Simulation summary

ordered Sn0.5Ge0.5S (space group Pmc21), 2D sheet, 3-layer / rev-vdW-DF2 / mean distance to the nearest neighbour 2.507 Å / height between the outermost atoms 13.69 Å / mean spacing of the layers 5.453 Å
(11-20) ordered ZnSe0.2Te0.8 surface (space group R3m), film thickness 8.5 Å / PBE / electron affinity 3.3 eV
monoclinic gallium sesquisulfide, Vac_Ga^{×} (site 1 of 2), 30 atoms/cell / HSE06@PBE / theoretical widest gap near the Fermi level 1.745 eV / theoretical gap between filled and empty levels 0.545 eV / net spin moment of the cell 1 μB / largest spin moment on one atom 0.181 μB [measured: undoped Ga2S3 (monoclinic, Cc): band gap 3.05 eV (single crystal, 300 K, thermoreflectance)]
calcium disilicide (CaSi2), (11-20) thin film, ca. 12 Å thick, outermost calcium exchanged for lanthanum / PBEsol+D3(BJ) / theoretical band gap 0.0 eV
ordered SnS1.5Te0.5 (space group P3m1), Te_Sn^{×} (next to 6 S), 24-atom supercell, referenced to the pure elements / LAK (remark: doubtful: it includes the strain energy of another functional's geometry) / formation energy 2.0 eV
chalcopyrite AgInSe2 (space group I-42d), neutral Ag vacancy, 32-atom cell, from the pure elements / SevenNet-l3i5 (machine-learned potential) / formation energy 0.7 eV
(1 0 0) PtPdGe2 surface (space group Pmn21), film thickness 7.3 Å / PBE (remark: doubtful: it includes the strain energy of another functional's geometry) / surface energy 1.2 J/m²
GaSb (space group Pa-3) / PBE / lattice constant a 7.596 Å / density 5.804 g/cm³ / mean distance to the nearest neighbour 2.672 Å / shortest distance between two atoms 2.672 Å [measured: GaSb (F-43m): density 5.61 g/cm³ (300 K)]
NaAgH2O2 (space group C2) / MACE-MPA-0 (machine-learned potential) (remark: doubtful: it relaxed to a cell whose proportions differ from the given one's by over 8%) / volume 13 Å³ per atom
WMoS2Se2 (space group Cm), 2D sheet, 2-layer / LDA / hole mass (harmonic mean over directions) 1.218 m_e
LaCuSb2 (space group P4/nmm), (100) surface, 4.4 Å film / PBE / work function 4.1 eV
PdTaNbSe6 (space group Cm), sheet, 2 layers / rVV10 / work function 5.3 eV
zinc-blende boron phosphide, S_P, on 1 of 16 sublattice sites / r2SCAN / lattice constant a 4.530 Å / mean distance from the doped site to its 4 nearest neighbours 1.992 Å / change in volume per atom -0.161 %
(1 0 0) MoGeSi surface (space group Pnma), film thickness 9.3 Å / PBEsol / mean distance to the nearest neighbour 2.515 Å / distance between the film's outermost nuclei 8.165 Å / shortest distance between two atoms 2.471 Å
Al2InGaTeSe3 (space group Cm), 2D sheet, 4-layer / HSE06@PBE (remark: doubtful) / ionization potential 5.9 eV
SnSSe (space group P2/m), 2D sheet, 1 monolayer / PBE0 / theoretical band gap 2.2 eV [measured: SnSSe (alloy, P-3m1): band gap 1.59 eV (nanostructure, diffuse reflectance)]
(11-20) MgCd3S2Te2 surface (space group R3m), film thickness 6.5 Å / PBEsol / electron affinity 3.9 eV
Sr2H3NO6 (space group P-62m) / PBEsol / static dielectric constant 9
(0001) beta-silicon nitride surface (space group P63/m), film thickness 4.4 Å / r2SCAN / electron affinity 4.5 eV [measured: Si3N4 (amorphous): electron affinity 2 eV]
LiBeAs (space group P4/nmm), (100) surface, 3.7 Å film / HSE06 / ionization potential 4.3 eV
ordered W0.5Mo0.5Te2 (space group P-6m2), Vac_Te^{×} (next to 3 W), 24 atoms/cell / rVV10 / mean outward shift of the defect site's first shell of neighbours -0.227 Å / largest shift of a host atom 0.279 Å
SnGeBi2Sb2Te8 (space group Cm) / PBE+D3 (remark: doubtful: it includes the strain energy of another functional's geometry) / energy of mixing from SnGeBi4Te8 and SnGeSb4Te8 in the Cm structure 2.706 meV/atom
Ni6Sn2BiSb (space group Pmm2) / r2SCAN (remark: doubtful: it includes the strain energy of another functional's geometry) / formation energy 0.0 eV per atom
TaB, (110) film, about 11 Å thick / PBE / density of states within about 0.2 eV of the Fermi level 0.538 states/eV per atom